First-principles data

| Compound | Symmetry | System | lab value | Theory | Result |
|---|---|---|---|---|---|
| half-Heusler LiMgP | F-43m | - | - | r²SCANh | ΔEf -0.9 eV/atom |
| Bi3TeSe2F3 | Cm | - | - | r²SCAN+rVV10 | net magnetic moment μ 0.0 μB/atom |
| cubic Cs2KSbBr6 | Fm-3m | - | - | HSEsol | computed direct gap Eg^dir 3.54 eV; bandgap calculated with spin–orbit coupling (SOC) 3.42 eV; mass density 3.77 g/cm^3; energy relative to competing phases 38 meV atom⁻¹ |
| orthorhombic Ba3GeSi2O9 | Amm2 | - | - | DFT-r2SCAN | computed bandgap 4.3 eV |
| FeOCl-type titanium nitride bromide | - | - | - | DFT-r2SCAN | net magnetic moment μ 0.0 μB/atom |
| NaAuO2 | C2/m | - | - | DD-r²SCANH with spin-orbit coupling | DD-r²SCANH direct–fundamental gap difference Eg,dir − Eg 0.41 eV |
| monoclinic NbI3Br2 | C2/m | - | - | r²SCAN+D4 | cell volume per atom 37 Å³/atom |
| monoclinic Cu4Au2O7 | C2 | - | - | a test of r²SCAN's magnetic order (no splitting calculated) | average altermagnetic splitting ⟨ΔE⟩ from HSE06 0.000 eV |
| hexagonal Ba2Ca3AuSb3 | P63/mcm | spin-paired calculation | - | DFT-r2SCAN | cell volume per atom 34 Å³/atom |
| monoclinic CuHg2AsSe4 | Cm | - | - | r²SCAN+rVV10 | net magnetic moment μ 0.0 μB/atom |
| tetragonal europium oxysulfate | I-42m | - | Eu2O2(SO4) (C2/c): volume 12.36 Å³/atom (diffraction) | DFT-r2SCAN | cell volume per atom 13 Å³/atom |
| monoclinic Ra2LaOsO6 | Pc | - | - | DFT-r2SCAN | mass density 8.59 g/cm^3; energy relative to competing phases 181 meV atom⁻¹; E_coh 5.65 eV/atom |
| hexagonal Zr3Mo2Si3 | P63/mcm | - | - | DFT-r2SCAN | computed bandgap 0.0 eV |
| YScCl6 | R3 | - | - | r²SCAN+rVV10 | ΔEf -2.6 eV/atom |
| Fe3PdN | Pm-3m | - | - | r²SCAN+rVV10 | computed bandgap 0.0 eV |
| tetragonal NaCo2GaSe4 | I-42m | - | - | DFT-r2SCAN | ΔEf -0.6 eV/atom |